DFT results

Formula & Space group & System & Functional & Remark & Result & experimental value \\
\hline
LiNiTiO$_{4}$ & C2/c, No. 15 & - & r2SCAN+U & - & volume 10.0 Å³ per atom & - \\
Zn$_{5}$TeSe$_{4}$ & I$\bar{4}$m2, No. 119 & - & G0W0@r2SCAN (with r2SCAN's spin-orbit coupling added) & - & calculated least direct gap by G0W0 with spin-orbit coupling 2.22 eV; calculated excess of the least direct gap over the band gap by G0W0 with spin-orbit coupling 0.00 eV & - \\
AgIn$_{3}$P$_{2}$Se$_{2}$ (001) surface & P$\bar{4}$m2, No. 115 & - & r2SCAN+rVV10 & - & ionization potential 5.98 eV & - \\
ScHf$_{3}$N$_{4}$ & Pm$\bar{3}$m, No. 221 & compare: mixture & RPBE & - & volume in RPBE 11.86 Å³ per atom; formation energy in RPBE -1.578 eV per atom & - \\
Mg2C & Fm-3m & temperature: 300 & HSE06 & - & lattice thermal conductivity along c at 300 K by the Boltzmann equation in HSE06 31.49 W/(m K) & - \\
NdPt$_{3}$B & P4mm, No. 99 & - & r2SCAN & - & volume 16.4 Å³ per atom & volume = 16.06 Å³/atom (diffraction) \\
MgAs2O6 & P-31m & - & HSE06 & - & calculated least direct gap 5.41 eV & - \\
Th3Ni3Sn4 & I-43d & - & r2SCAN & - & energy of formation -0.64 eV per atom & - \\
La$_{3}$Pd$_{4}$ & R$\bar{3}$, No. 148 & - & r2SCAN, intrinsic part, bands filled at 300 K & - & spin Hall conductivity in r2SCAN with the spin along its own flow 75 ħ/e S/cm; spin Hall conductivity in r2SCAN 305 ħ/e S/cm & - \\
RbPbI$_{3}$ & Pnma, No. 62 & - & a photodiode's simulation (drift-diffusion, with HSE06's gap and AMSET on r2SCAN's bands) & for evenly absorbed light, since the calculation absorbs none & photodiode bandwidth 0.21 GHz; saturation current density 46.2 A/cm² & - \\
MgBeSe2 & I-42d & - & r2SCAN & - & density 3.72 g/cm³; energy above competing phases 44 meV/atom; cohesive energy 3.80 eV/atom & - \\
Dy9B5S21 & R3 & - & HSE06 & 4f levels left out & calculated band gap 2.34 eV & - \\
hexagonal close-packed Zn & - & - & r2SCAN & - & shear modulus 45 GPa; Young's modulus 113 GPa & shear modulus = 36 GPa (hcp, polycrystal), Young's modulus = 108 GPa (polycrystal, 296 K, pure, soft, cast) \\
MgCdTeSe & R3m, No. 160 & - & Meep, on r2SCAN with the gap of HSE06 & - & wire grid's extinction ratio at 193 nm 27.7 dB; wire grid's transmittance at 193 nm 28 % & - \\
Sr$_{2}$Ge$_{3}$O$_{8}$ & C2/m, No. 12 & - & the Bethe-Salpeter equation for an X-ray absorption spectrum (on r2SCAN's bands) & at one of O's 3 sites & cross-section at the first peak of the O K edge by the Bethe-Salpeter equation 1.41 Mb & - \\
PdPt$_{4}$ & Immm, No. 71 & - & r2SCAN & - & energy of formation -0.02 eV per atom & - \\
Ca$_{11}$Fe$_{2}$N$_{10}$ & Cm, No. 8 & - & r2SCAN & - & shear modulus 30 GPa; Young's modulus 78 GPa & - \\
LuScO2 & R-3m & - & r2SCAN & - & density 6.60 g/cm³; energy above competing phases 79 meV/atom; cohesive energy 6.65 eV/atom; states at Fermi level 0.18 per eV per atom & - \\
BaAgSeF & P4/nmm, No. 129 & - & HSE06 & - & calculated band gap 2.24 eV & - \\
BaIn$_{4}$Se$_{7}$ & Pmn2$_{1}$, No. 31 & - & r2SCAN+rVV10 & - & volume 29.8 Å³ per atom & - \\
LaHg$_{2}$ & P6/mmm, No. 191 & - & vdW-DF-cx & - & energy of formation -0.58 eV per atom & - \\
Fe$_{3}$B$_{2}$ & Cmmm, No. 65 & - & r2SCAN & - & volume 9.0 Å³ per atom & - \\
Li$_{2}$EuGeSe$_{4}$ & I$\bar{4}$2m, No. 121 & temperature: 300 & HSE06 & without scattering by spins & lattice thermal conductivity in its best direction at 300 K by the Boltzmann equation in HSE06 1.85 W/(m K); mean lattice thermal conductivity with one isotope of each element at 300 K by the Boltzmann equation in HSE06 1.74 W/(m K); lattice thermal conductivity along a at 300 K by the Boltzmann equation in HSE06 1.85 W/(m K); lattice thermal conductivity along b at 300 K by the Boltzmann equation in HSE06 1.85 W/(m K); lattice thermal conductivity along c at 300 K by the Boltzmann equation in HSE06 1.41 W/(m K) & - \\
ScAl2CON & P3m1 & - & r2SCAN & - & calculated Kane energy of the transition across the least direct gap 0.02 eV & - \\
double perovskite Ca2FeOsO6 & P21/c & gap: G0W0 & r2SCAN with the gap of VASP's G0W0@r2SCAN, with independent particles & - & thickness for an optical density of 3 at 193 nm 181 nm; film's refractive index n at 193 nm 1.95; film's extinction coefficient k at 193 nm 0.58 & - \\
Ca2Sb2Te5 & P-3m1 & - & HSE06 & - & calculated least direct gap 0.94 eV & - \\
AgZnGaS$_{3}$ & C222$_{1}$, No. 20 & temperature: 300 & r2SCAN & - & lattice thermal conductivity along c at 300 K by the Boltzmann equation in r2SCAN 2.63 W/(m K) & - \\
Fe$_{3}$Ni & Cmmm, No. 65 & - & r2SCAN & - & net moment 2.21 μB per atom & - \\
Ba$_{2}$Rh$_{2}$Sn & C2/c, No. 15 & - & r2SCAN & - & energy of formation -0.50 eV per atom & - \\
Ba4In2Te2Se5 & P4/mbm & - & HSE06 & - & calculated band gap 2.71 eV & - \\
CrO$_{2}$ & Pnma, No. 62 & - & Boltzmann equation in r2SCAN+U & - & share of the lattice thermal conductivity that is tunnelling between modes at 300 K by the Boltzmann equation in r2SCAN+U 0.97 %; mean width of the phonons, as a share of their frequency, at 300 K by the Boltzmann equation in r2SCAN+U 0.94 % & - \\
NbMo$_{3}$ & Fm$\bar{3}$m, No. 225 & - & r2SCAN+rVV10, from the Fermi surface & - & mean plasma frequency 7.61 eV & - \\